DFT results

Formula & Space group & System & Method & Remark & Result & measured \\
\hline
HgGeO3 & R32 & -3% biaxial strain in the (0001) plane & PBEsol & - & cell length a 5.339 Å; c-axis lattice parameter 13.84 Å; density ρ 9.372 g/cm^3; average nearest-neighbor distance ⟨d_NN⟩ 1.972 Å; min. Hg–1NN distance 2.166 Å; longest Hg bond length in the first coordination shell 2.166 Å & - \\
GeSi3O8 & P-4 & +0.5% biaxial strain in the (001) plane & r2SCAN & - & cell length a 4.965 Å; c-axis lattice parameter 7.405 Å; density ρ 2.591 g/cm^3; average nearest-neighbor distance ⟨d_NN⟩ 1.627 Å; min. O–1NN distance 1.617 Å; longest O bond length in the first coordination shell 1.731 Å & - \\
tetragonal Mg₂Al₅ & I4/mmm, tetragonal & uniaxial [110] strain of +2.4% & PBEsol & - & cell length a 2.950 Å; c-axis lattice parameter 28.85 Å; density ρ 2.429 g/cm^3; average nearest-neighbor distance ⟨d_NN⟩ 2.876 Å; min. Mg–1NN distance 2.950 Å; longest Mg bond length in the first coordination shell 3.036 Å & - \\
InAl2Bi3 & P3m1 & - & PBEsol & doubtful: the k-mesh, or the interpolation on it, may be too coarse & polycrystalline transverse sound velocity 1.400 km/s; elastic-constant Debye temperature T_D 144.8 K & - \\
monoclinic K₃GdP₂O₈ & P2₁/m, monoclinic & - & PBE+U & - & magnetic moment 0.50 μB/atom & saturation moment per atom = 0.4807 μB (powder, in a saturating field, 1.8 K, saturation of M(H) up to 7 T) \\
hexagonal VMn₆Sn₆ & P6/mmm, hexagonal & - & PBE & - & formation enthalpy 0.06 eV atom⁻¹ & - \\
Hg4S3Se & P3m1 & - & PBE & - & formation enthalpy -0.20 eV atom⁻¹ & - \\
trigonal dilithium hexafluorozirconate & - & - & PBE & doubtful & direction-averaged hole mass m_h (harmonic mean) 2.301 m₀ & - \\